Computed values

Task: estimate the PBEsol result for tetragonal Pb4CaTeSe4 (I4/m).
Answer: formation energy -0.78 eV/atom

Q: What does PBEsol give for the (010) facet of monoclinic NbTaSnO6 (Cm) (3.8-Å-thick slab)?
A: The ionization energy is 6.61 eV.

Q: What does HSEsol give for monoclinic BiNi2Hf2Sb (C2/m) (remark: doubtful: it includes the strain energy of another functional's geometry)?
A: The enthalpy of mixing ΔH_mix from the Pmma end members HfNiBi and HfNiSb is -4.107 meV/atom.

Q: What does PBEsol give for neutral Co on the Hf site (Co_{Hf}) (12-fold site) in orthorhombic Co4Hf3Ge4 (Immm) (calculated in a cell of 33 atoms)?
A: The mean radial shift ⟨Δr⟩ of the defect's first neighbours (negative if inward) is -0.052 Å and the max. displacement of host atoms is 0.144 Å.

Q: What does r²SCAN+SOC give for a neutral Au-on-Ru antisite in RuAuZn2 (P4/mmm) (32-atom cell, from the pure elements) (remark: doubtful: it includes the strain energy of another functional's geometry)?
A: The formation energy is -0.17 eV.

Q: What does r²SCAN give for a neutral vacant Co site (Va_{Co}) in trigonal SnGa2Co2 (P-3m1) (30-atom supercell, elemental reference states) (remark: doubtful: it includes the strain energy of another functional's geometry)?
A: The formation energy is -0.10 eV.

Task: estimate the r²SCANh result for monoclinic CaSrBa2Te4 (P2/m).
Answer: calculated energy gap 2.41 eV

Task: estimate the PET-OMat-S (machine-learned potential) result for CaCu4SbAs (Cmmm).
Answer: atomic volume 17.1 Å3/atom

Task: estimate the PBEsol result for Co substituting for Al in delafossite AgAlO2 (R-3m) (1 in 16).
Answer: calculated maximum gap around the Fermi energy 1.127 eV and calculated energy gap between occupied and unoccupied states 1.127 eV
As measured, undoped AgAlO2 (3-layer polytype, R-3m) has a band gap of 3.2 eV (powder, diffuse reflectance).

Task: estimate the r²SCAN result for the (11-20) facet of trigonal TlBaAs (P3m1) (9.2-Å-thick slab).
Answer: γ_surf 0.45 J/m2

Task: estimate the HSE06 result for a slab model of the (10-10) surface of NiCoGe (around 11 Å in thickness, indices relative to the ordered structure's axes, outermost Co exchanged for Ir).
Answer: near-Fermi-level density of states (DOS, window half-width ≈ 0.2 eV) 0.257 states/eV per atom, spin polarisation near the Fermi level -6.68 % and largest local magnetic moment (spin contribution) 1.729 Bohr magnetons

Task: estimate the PBEsol result for Li substituting for Zn in KZnSb (P-6m2) (1 in 8) (remark: doubtful).
Answer: calculated maximum gap around the Fermi energy 0.302 eV

Q: What does r²SCAN give for Sr at the La position (Sr_{La}) in tetragonal ZnLa2BaS5 (I4/mcm) (1/8 substitution)?
A: The substitution energy is 2.25 eV.

Q: What does r²SCAN+D3(BJ)-ATM give for Sc at the Ca position (Sc_{Ca}) in cotunnite-type CaF2 (1/8 substitution)?
A: The net magnetic moment of the simulation cell (spin only) is 1 Bohr magnetons and the largest local magnetic moment (spin contribution) is 0.632 Bohr magnetons.

Task: estimate the optB88-vdW result for PdSn (P63/mmc).
Answer: near-Fermi-level density of states (DOS, window half-width ≈ 0.2 eV) 0.475 states/eV per atom and average band velocity magnitude at E_F 8.045 10⁵ m/s

Q: What does HSEsol give for the (010) facet of triclinic TiZrSi4 (P-1) (5.0-Å-thick slab)?
A: The near-Fermi-level density of states (DOS, window half-width ≈ 0.2 eV) is 0.227 states/eV per atom.

Task: estimate the r²SCAN result for the (110) facet of quaternary Heusler SnCoRhMn (F-43m) (8.6-Å-thick slab).
Answer: work function 4.58 eV

Q: What does PBEsol give for the (010) facet of orthorhombic TlF (Pmmn) (13.3-Å-thick slab)?
A: The γ_surf is 0.18 J/m2.

Task: estimate the r²SCAN result for the (10-10) facet of hexagonal In3Pt2Ca3 (P-62m) (19.1-Å-thick slab).
Answer: mean nearest-neighbor separation 2.845 Å, vertical distance between the film's topmost and bottommost nuclei 18.08 Å and closest atom–atom distance 2.698 Å

Task: estimate the HSE03 result for the (100) facet of tetragonal Zn2MgSSe2 (I-4m2) (4.0-Å-thick slab).
Answer: E_vac − E_CBM 3.13 eV

Q: What does r²SCAN give for Mg at the Zn position (Mg_{Zn}) in rhombohedral PtZnSr3O6 (R-3c) (1/4 substitution)?
A: The lattice parameter a is 9.611 Å, the c is 11.21 Å, the ⟨d_NN⟩ (dopant site, 6-fold coordination) is 2.167 Å and the relative variation of the volume per atom is -0.096 %.

Task: estimate the AM05 result for In at the Pd position (In_{Pd}) (next to 4 Pd, 3 Zn and 4 Zr) in trigonal AlZnPd4Zr2 (P-3m1) (1/16 substitution) (remark: doubtful: it includes the strain energy of another functional's geometry).
Answer: substitution energy 0.98 eV

Task: estimate the HSEsol result for the (110) facet of tetragonal Ga4Rh5Ta (P4/mmm) (8.3-Å-thick slab).
Answer: work function 4.80 eV

Q: What does SevenNet-l3i5 (machine-learned potential) give for the (11-20) facet of rhombohedral HfMgAs2 (R-3m) (11.4-Å-thick slab)?
A: The γ_surf is 0.91 J/m2.

Q: What does PBEsol give for neutral Te on the Hg site (Te_{Hg}) (site 5 of 5) in monoclinic Hg5CdSTe5 (Cm) (calculated in a cell of 36 atoms)?
A: The calculated energy gap between occupied and unoccupied states is 0.000 eV.

Task: estimate the r²SCAN result for a neutral vacant Tl site (Va_{Tl}) in tetragonal TlRb4F5 (I4) (calculated in a cell of 40 atoms).
Answer: calculated maximum gap around the Fermi energy 3.588 eV and calculated energy gap between occupied and unoccupied states 0.667 eV

Task: estimate the r²SCAN-L result for tetragonal VNb2C2 (P4/mbm).
Answer: near-Fermi-level density of states (DOS, window half-width ≈ 0.4 eV) 0.478 states/eV per atom and enthalpy of mixing ΔH_mix from the P4/mbm end members Nb3C2 and V3C2 -60.20 meV/atom

Task: estimate the HSE06 result for Al5In3Sb4As4 (Cm).
Answer: mean interatomic distance between indium and its 4 nearest neighbouring atoms 2.721 Å

Task: estimate the HSE06 result for the (110) facet of cubic RuCaBa2O6 (Fm-3m) (11.7-Å-thick slab) (remark: not the ground state; doubtful: it includes the strain energy of another functional's geometry).
Answer: γ_surf 0.66 J/m2

Task: estimate the r²SCAN result for the (110) facet of cubic CoIrSc2 (Fm-3m) (8.9-Å-thick slab).
Answer: near-Fermi-level density of states (DOS, window half-width ≈ 0.2 eV) 0.633 states/eV per atom, spin polarisation near the Fermi level -18.55 % and largest local magnetic moment (spin contribution) 1.526 Bohr magnetons

Q: What does vdW-DF2 give for Bi at the Te position (Bi_{Te}) (site 2 of 4) in trigonal TiHfSe2Te2 (P3m1) (1/12 substitution)?
A: The near-Fermi-level density of states (DOS, window half-width ≈ 0.4 eV) is 0.403 states/eV per atom.

Task: estimate the HSE06 result for the (110) facet of orthorhombic Ni2Sc3Mg2 (Cmmm) (3.6-Å-thick slab).
Answer: calculated energy gap 0.00 eV